Simulation summary

InGaAl3Sb5 (Imm2, no. 44) by DFT (LDA) => directionally averaged hole effective mass (harmonic mean) 0.090 m_e
Sc5CuS8 (F-43m, no. 216) by DFT (r2SCAN) => atomic volume 21.1 Å³ per atom
Fe7Pd (Im-3m, no. 229) by DFT (r2SCAN) => atomic volume 12.3 Å³ per atom
CdTl4Sb4Se (R3m) by vdW-DF2 => lowest zone-centre optic mode frequency (negative when imaginary) 15.20 cm^-1
Rh2PtNiAl4 (R-3m) by HSEsol => calculated band gap 0.00 eV
ordered Mg0.25Zn0.75S (P-4m2, no. 115), on the lattice of CdZn3S4 by evGW0@r2SCAN => calculated band gap 3.91 eV [experiment: Mg0.25Zn0.75S (alloy, P63mc): band gap 3.95 eV (film, 300 K, optical transmission)]
rubidium cadmium chloride (RbCdCl3) (P6_3/mmc, no. 194) by r2SCAN+SOC => directionally averaged hole effective mass (harmonic mean) 1.308 m_e
HfCu5Al4 (P4/mmm, no. 123) by hybrid DFT (HSE06) => atomic volume 14.0 Å³ per atom
Ca2Rh3Al (R-3m, no. 166) by DFT (r2SCAN) => room-temperature resistivity 26.1 μΩ·cm
SrPb2O2F2 (C2/m) by DFT (r2SCAN) => effective mass of electrons 0.82 m_e
L21 NbRu2Al, +0.5% biaxial strain in the (001) plane by hybrid DFT (HSE06) => atomic volume 14.5 Å³ per atom [experiment: unstrained NbRu2Al (Fm-3m): volume 14.43 Å³/atom (diffraction)]
Pb2MgSnTe4 (R3m) by vdW-DF-C09 => effective mass of electrons 0.15 m_e
ordered GeS0.5Se1.5 (Cm, no. 8), -2.4% biaxial strain in the (001) plane by rVV10 => E_strain 6.608 meV atom⁻¹, average in-plane stress (tensile positive) -1.600 GPa
MgTiAgIn (P4mm, no. 99) by DFT (PBEsol) => direction-averaged ρλ 13.83 10⁻¹⁶ Ω m², basal-plane ρλ 14.24 10⁻¹⁶ Ω m², out-of-plane (c-axis) ρλ product 13.09 10⁻¹⁶ Ω m², Poisson's ratio (Voigt–Reuss–Hill average) 0.304, aggregate compressional wave velocity V_P 4.426 km s⁻¹, transverse acoustic velocity v_T in polycrystalline form 2.348 km s⁻¹
ordered Sn0.25Si0.75 (P-6m2, no. 187) by GFN1-xTB (tight binding) => atomic volume 24.2 Å³ per atom
Al3B3As4Sb2 (P3m1, no. 156), +1.5% biaxial strain in the (0001) plane, other dimensions held by DFT (r2SCAN) (remark: without LO-TO splitting) => maximum zone-center phonon frequency (no LO-TO splitting) 610 cm^-1
KRb3Pd2H4 (Amm2, no. 38), -0.8% uniaxial strain along [010] by DFT (PBEsol) (remark: without LO-TO splitting) => maximum zone-center phonon frequency (no LO-TO splitting) 1700 cm^-1
Pd2AsTe (P-6m2) by DFT (PBEsol) => electronic density of states near the Fermi level (within about 0.2 eV) 0.512 states/eV per atom, average electron speed at the Fermi level 5.739 10⁵ m/s, Drude plasma energy ħω_p averaged over directions 5.912 eV, ab-plane unscreened plasma frequency 5.771 eV, intraband plasma energy for polarisation parallel to the c axis 6.186 eV, direction-averaged ρλ 10.60 10⁻¹⁶ Ω m²
Mg3AlGaSe6 (R3m, no. 160) by HISS+SOC => calculated band gap 0.72 eV
Au2CdGeSe2S2 (P1) by PBEsol+U => calculated band gap 1.49 eV
AgCu2 (Immm, no. 71) by DFT (r2SCAN) (remark: doubtful: it relaxed to a cell whose proportions differ from the given one's by over 8%) => ΔE_f 0.11 eV per atom
ordered In0.4Al0.6N (R3m, no. 160) by DFT (r2SCAN) => atomic volume 12.4 Å³ per atom
ottemannite Sn2S3 (Pnma), -1.5% biaxial strain in the (001) plane, other dimensions held by DD-RSH-CAM+SOC => calculated E_g^dir 1.362 eV
MoCuAl (I4mm, no. 107) by DFT (r2SCAN) => basal-plane ρλ 9.773 10⁻¹⁶ Ω m², out-of-plane (c-axis) ρλ product 16.48 10⁻¹⁶ Ω m²